First-principles data

ordered Mg2Si0.5Ge0.5 (space group P4/mmm) / DFT (PBEsol) / atomic volume: 21 Å³ per atom
ordered Hf0.75Ti0.25O2 (space group Pmm2) / SevenNet-0 (machine-learned potential) / atomic volume: 11 Å³ per atom
TiWC (space group P3m1), external pressure of 2.5 GPa / DFT (PBE) / atomic volume: 13 Å³ per atom
wurtzite InP (space group P6_3mc) / DFT (PBE) / atomic volume: 26 Å³ per atom; vs measured: InP (F-43m): volume = 25.03 Å³/atom (diffraction)
ordered Ta0.5Nb0.5N (space group Pmma), -1% uniaxial strain parallel to [010] / PET-OMat-S (machine-learned potential) / atomic volume: 11 Å³ per atom
MnNi2Cu (space group Cmmm), +0.5% uniaxial strain parallel to [100] / PET-OMat-S (machine-learned potential) (remark: doubtful: it relaxed to a cell whose proportions differ from the given one's by over 8%) / atomic volume: 12 Å³ per atom
Ti3W2VN6 (space group Amm2), at 4 GPa / DFT (LDA) / atomic volume: 9 Å³ per atom
MnRuPtNi5 (space group Immm) / DFT (PBEsol) / atomic volume: 12 Å³ per atom
CdZn5Se6 (space group P3m1) / r2SCAN+rVV10 / atomic volume: 23 Å³ per atom
AlGa2N3 (space group Imm2) / rev-vdW-DF2 / atomic volume: 11 Å³ per atom
ordered Mg0.25Zn0.75O (space group Pm) / MACE-MPA-0 (machine-learned potential) / atomic volume: 12 Å³ per atom
In2O3 (space group C2/m), (100) biaxial strain, ε = +2% / DFT (r2SCAN) / atomic volume: 14 Å³ per atom; vs measured: unstrained In2O3 (R-3c): volume = 12.61 Å³/atom (diffraction)